compound	symmetry	theory	result	measured
Ra₂PbFeO₆	P4mm	r²SCAN	ρ 9.05 g/cm3; energy relative to competing phases 58 meV per atom; cohesive energy Ec 4.70 eV per atom; DOS at the Fermi level 0.11 per eV per atom	-
ordered Rb₀.₅Li₀.₅F	C2/c	r²SCAN0	average volume per atom 15.3 Å³/atom	volume = 15.92 Å³/atom (diffraction)
Cr₃F₈	Immm	r²SCAN	average volume per atom 12.8 Å³/atom	-
ThNTe₂	Cmcm	rev-vdW-DF2	net magnetization 0.00 μ_B/atom	-